Simulation summary

LaZnGa<sub>2</sub>Al<sub>4</sub> (space group P4/mmm, No. 123) was studied in WC, where its density of states within about 0.2 eV of the Fermi level equals 0.354 states/eV per atom.

Within PBEsol+D3(BJ), In<sub>4</sub>SSe<sub>3</sub>Te<sub>2</sub> (space group R3m, No. 160) is found to have a density of states within about 0.2 eV of the Fermi level of 0.229 states/eV per atom.

HfTi<sub>2</sub>Re (space group Immm, No. 71) was studied in AM05, where its density of states within about 0.2 eV of the Fermi level equals 1.038 states/eV per atom and its mean Fermi velocity equals 2.775 10⁵ m/s.

Pt<sub>3</sub>Ga (space group Pm-3m, No. 221) (lattice parameters set to Pt<sub>3</sub>Sn values) was studied in LDA, where its density of states within about 0.2 eV of the Fermi level equals 0.750 states/eV per atom and its mean Fermi velocity equals 3.186 10⁵ m/s.

Within r²SCAN, Zr4AsO2S (space group P-6m2) is found to have a density of states within about 0.2 eV of the Fermi level of 0.640 states/eV per atom.

Within LDA, V<sub>3</sub>Al (space group P4/mmm, No. 123) (-2.4% biaxial strain parallel to (100), zero out-of-plane strain) is found to have a density of states within about 0.2 eV of the Fermi level of 0.755 states/eV per atom and a mean Fermi velocity of 2.741 10⁵ m/s.

Within rev-vdW-DF2, BaPtInSn<sub>2</sub> (space group Imm2, No. 44) (biaxially strained by +1.6% in the (001) plane) is found to have a density of states within about 0.2 eV of the Fermi level of 0.442 states/eV per atom, an energy relative to the unstrained cell of 3.491 meV/atom and a mean in-plane stress, positive in tension of 1.176 GPa.

Within PBEsol, CuZnBi (space group F-43m, No. 216) is found to have a density of states within about 0.2 eV of the Fermi level of 0.330 states/eV per atom and a mean Fermi velocity of 10.46 10⁵ m/s.

Within LDA, Y<sub>2</sub>Ir<sub>2</sub>In (space group Immm, No. 71) is found to have a density of states within about 0.2 eV of the Fermi level of 0.648 states/eV per atom.

Within OFR2, W2Si3C5 (space group R3m) is found to have a density of states within about 0.2 eV of the Fermi level of 0.283 states/eV per atom.

Within HSE06, HfAuCuAl (space group F-43m, No. 216) (lattice parameters set to HfIrCuAl values) is found to have a density of states within about 0.2 eV of the Fermi level of 0.262 states/eV per atom and a mean Fermi velocity of 8.602 10⁵ m/s.

Within LDA, CoPt<sub>3</sub> (space group Pm-3m, No. 221) (+2.4% shear deformation between [110] and [001]) is found to have a density of states within about 0.2 eV of the Fermi level of 1.359 states/eV per atom, a mean Fermi velocity of 3.294 10⁵ m/s, a spin polarisation near the Fermi level of -38.26 %, a largest spin moment on one atom of 1.723 μB, an energy relative to the unstrained cell of 3.383 meV/atom and a shear stress of 3.304 GPa. In experiments on unstrained CoPt3 (Pm-3m), the ordered moment is 1.64 μB (for Co, polarized neutron diffraction).

Within PBEsol, MgCdCu<sub>2</sub>O<sub>4</sub> (space group R3m, No. 160) is found to have a density of states within about 0.2 eV of the Fermi level of 0.610 states/eV per atom, a spin polarisation near the Fermi level of -20.52 % and a largest spin moment on one atom of 0.409 μB.

Al<sub>8</sub>Ga (space group I4/mmm, No. 139) was studied in OFR2, where its density of states within about 0.2 eV of the Fermi level equals 0.406 states/eV per atom.

CaNi<sub>3</sub>ZnAl (space group P2/m, No. 10) was studied in BEEF-vdW, where its density of states within about 0.2 eV of the Fermi level equals 0.562 states/eV per atom.

Within r²SCAN, MgY2Ag (space group P4mm) is found to have a density of states within about 0.2 eV of the Fermi level of 1.217 states/eV per atom, a mean Fermi velocity of 2.573 10⁵ m/s, a Drude plasma energy (mean over directions) of 3.626 eV, a Drude plasma energy (in the basal plane) of 3.880 eV, a Drude plasma energy (along c) of 3.057 eV and a resistivity times mean free path, ρλ (mean over directions) of 12.16 10⁻¹⁶ Ω m².

NiAs-type SnCu (biaxially strained by +1.2% in the (10-10) plane) was studied in TM, where its density of states within about 0.2 eV of the Fermi level equals 0.328 states/eV per atom, its mean Fermi velocity equals 11.33 10⁵ m/s, its energy relative to the unstrained cell equals -0.111 meV/atom and its mean in-plane stress, positive in tension equals 1.675 GPa.

Ta<sub>4</sub>Ti<sub>2</sub>C<sub>3</sub> (space group P31m, No. 157) was studied in r²SCAN, where its density of states within about 0.2 eV of the Fermi level equals 0.726 states/eV per atom.

Within PBEsol, LaLuS<sub>2</sub> (space group P4/mmm, No. 123) is found to have a density of states within about 0.2 eV of the Fermi level of 0.517 states/eV per atom, a mean Fermi velocity of 6.969 10⁵ m/s, a shear modulus (Hill average) of 40.05 GPa, a Young's modulus (Hill average) of 105.8 GPa, an elastic constant C11 of 150.8 GPa and an elastic constant C12 of 118.7 GPa.

BaSrMg (space group Imma, No. 74) (lattice parameters set to BaCaMg values) was studied in AM05, where its density of states within about 0.2 eV of the Fermi level equals 1.388 states/eV per atom.

Within LDA, Ba<sub>2</sub>CuAu (space group P6<sub>3</sub>/mmc, No. 194) is found to have a density of states within about 0.2 eV of the Fermi level of 0.642 states/eV per atom.

Within SOGGA, BaSrPt<sub>2</sub>Ge<sub>6</sub> (space group Amm2, No. 38) (ε = -1.5% along [001], all other strain components zero) is found to have a density of states within about 0.2 eV of the Fermi level of 0.316 states/eV per atom.

Within PBEsol, Ti<sub>2</sub>W<sub>5</sub> (space group R-3m, No. 166) is found to have a density of states within about 0.2 eV of the Fermi level of 0.875 states/eV per atom, a shear modulus (Hill average) of 87.71 GPa, a Young's modulus (Hill average) of 235.4 GPa, an elastic constant C11 of 356.5 GPa, an elastic constant C12 of 207.9 GPa and an elastic constant C13 of 177.5 GPa.

Ti3VC3N (space group R3m) was studied in rev-vdW-DF2, where its density of states within about 0.2 eV of the Fermi level equals 0.347 states/eV per atom.